Calculated properties

1. cubic boron nitride: PBEsol on HSE06 bands + spin-orbit coupling electron mobility at 300 K (mean over directions) 1140 cm²/(V s), hole mobility at 300 K (mean over directions) 343.5 cm²/(V s); vs measured: electron mobility = 200 cm²/(V s) (zincblende, n-type, highest achieved, donor density 6e16 cm-3), hole mobility = 500 cm²/(V s) (cubic, 300 K)
2. TaSi in Pm-3m: PBEsol (remark: doubtful) mean Fermi velocity 4.928 10⁵ m/s
3. B4PAsSb2 in I-42m: HSE06@PBE theoretical band gap 1.28 eV
4. ordered Mg0.25Zn0.75S in I-42m: HSE06@PBE theoretical band gap 3.62 eV; vs measured: Mg0.25Zn0.75S (alloy, P63mc): band gap = 3.95 eV (film, 300 K, optical transmission)
5. galena (lead(II) sulfide), +1.2% (001) biaxial strain: PBEsol energy relative to the unstrained cell 3.434 meV/atom, mean in-plane stress, positive in tension 1.787 GPa
6. D022 TiAl3 in I4/mmm: PBEsol density 3.435 g/cm³, mean distance to the nearest neighbour 2.699 Å, lattice constant a 3.817 Å, lattice constant c 8.546 Å, mean distance from the Al site to its 12 nearest neighbours 2.810 Å; vs measured: density = 3.4 g/cm³, a = 3.85 Å (tI8)
7. C15 HfW2 in Fd-3m, +1% uniaxial deformation along [111]: PBE volume 18.5 Å³/atom; vs measured: unstrained HfW2 (Fd-3m): volume = 18.23 Å³/atom (diffraction)
8. ordered Nb0.5Ta0.5 in Pm-3m: PET-OMat-S (machine-learned potential) longitudinal speed of sound in a polycrystal 4.021 km/s, transverse speed of sound in a polycrystal 1.209 km/s, elastic Debye temperature 155.7 K; vs measured: Nb0.5Ta0.5 (alloy, Im-3m): Debye temperature = 261 K
9. Ti2CGe MAX phase in P63/mmc, -0.75% uniaxial deformation along [0001]: PBEsol lattice constant a 3.059 Å, lattice constant c 12.79 Å, density 5.779 g/cm³, mean distance to the nearest neighbour 2.255 Å, shortest distance from Ti to its first shell of neighbours 2.104 Å, longest distance from Ti to its first shell of neighbours 2.104 Å; vs measured: unstrained Ti2CGe (P63/mmc): a = 3.079 Å (powder), density = 5.68 g/cm³ (theoretical density from lattice parameters)
10. ordered Na0.5Li0.5Cl in P4/mmm: HSE06 (remark: doubtful: it includes the strain energy of another functional's geometry) energy of mixing from LiCl and NaCl in the Fm-3m structure 37.18 meV/atom
11. ordered Ta0.5Nb0.5Mo in P2/m: r²SCAN bulk modulus 230 GPa
12. ordered Mg0.5Cd0.5S in P3m1: PBE+D3(BJ) volume 23.6 Å³/atom